Computed values

r2SCAN gives BeZnTe<sub>2</sub> in #160 (+4.5% (0001) biaxial strain) an average κ<sub>L</sub> at 300 K of 11.62 W/m-K, a phonon thermal conductivity perpendicular to the c-axis at 300 K of 11.29 W/m-K, a κ<sub>L</sub>,c(300 K) of 12.28 W/m-K and an average lattice thermal conductivity of the isotopically pure crystal at 300 K of 12.14 W/m-K.

PBEsol predicts that Mg2CdSe3 in Cmc21 has an average κ<sub>L</sub> at 300 K of 4.681 W/m-K and an average lattice thermal conductivity of the isotopically pure crystal at 300 K of 4.802 W/m-K.

PET-OMat-S (machine-learned potential) predicts that Ga2AlSb3 in I-4m2 has an average κ<sub>L</sub> at 300 K of 27.68 W/m-K, a phonon thermal conductivity perpendicular to the c-axis at 300 K of 29.58 W/m-K and an average lattice thermal conductivity of the isotopically pure crystal at 300 K of 28.12 W/m-K.

PBEsol gives ScCu<sub>2</sub>AlO<sub>4</sub> in #164 (remark: doubtful) an average κ<sub>L</sub> at 300 K of 14.02 W/m-K, a κ<sub>L</sub>,c(300 K) of 19.49 W/m-K and an average lattice thermal conductivity of the isotopically pure crystal at 300 K of 14.17 W/m-K.

PBEsol predicts that KIrSe<sub>2</sub> in #166 (remark: doubtful: two programs disagree under PBEsol) has an average κ<sub>L</sub> at 300 K of 6.133 W/m-K, a phonon thermal conductivity perpendicular to the c-axis at 300 K of 8.188 W/m-K, a κ<sub>L</sub>,c(300 K) of 2.022 W/m-K and an average lattice thermal conductivity of the isotopically pure crystal at 300 K of 6.236 W/m-K.

r2SCAN gives zinc blende mercury telluride (+3% strain applied along the [111] axis) (remark: doubtful: two programs disagree under PBEsol) an average κ<sub>L</sub> at 300 K of 1.159 W/m-K and an average lattice thermal conductivity of the isotopically pure crystal at 300 K of 1.161 W/m-K. In experiments on unstrained HgTe (F-43m), the thermal conductivity is 0.02 W/(cm K).

r2SCAN gives MgZnO2 in C2/m (at 2.5 GPa) an average κ<sub>L</sub> at 300 K of 11.14 W/m-K and an average lattice thermal conductivity of the isotopically pure crystal at 300 K of 11.36 W/m-K.

PET-MAD-S 1.6 (machine-learned potential) gives w-boron arsenide an average κ<sub>L</sub> at 300 K of 961.2 W/m-K, a phonon thermal conductivity perpendicular to the c-axis at 300 K of 1014 W/m-K, a κ<sub>L</sub>,c(300 K) of 855.3 W/m-K and an average lattice thermal conductivity of the isotopically pure crystal at 300 K of 1087 W/m-K. In the lab, BAs (F-43m) shows a thermal conductivity of 1200 W/(m K) (300 K). In the lab, BAs (zincblende, F-43m) shows a thermal conductivity of 1300 W/(m K) (single crystal, 298 K) and a thermal conductivity of 1260 W/(m K) (single crystal, 298 K, isotopically pure 10B, highest of many spots, time-domain thermoreflectance).